Simulation summary

Task: estimate the HSE06@PBE result for ordered In₀.₂₅Al₀.₇₅P (space group P4̄3m) (with the lattice vectors of InAl₃As₄).
Answer: theoretical minimum direct band gap 2.405 eV

Q: What does DFT-r2SCAN give for B1 lanthanum monotelluride (P = 4.5 GPa)?
A: The average DOS within approximately ±0.2 eV of the Fermi level is 0.622 states/eV per atom, the average Fermi velocity is 7.168 10⁵ m/s, the intraband plasma frequency ωp (isotropic average) is 5.263 eV and the directionally averaged resistivity–mean free path product is 13.43 10⁻¹⁶ Ω m².

Task: estimate the DFT-PBE result for Li (elemental lithium) (space group Im3̄m).
Answer: average DOS within approximately ±0.4 eV of the Fermi level 0.491 states/eV per atom

Measurements on unstrained HfPtSi (Pnma) find a volume of 15.91 Å³/atom (diffraction).
Task: estimate the vdW-DF-C09 result for HfPtSi (space group F-43m) (-1.2% biaxial strain in the (001) plane).
Answer: mean atomic volume 18.4 Å³/atom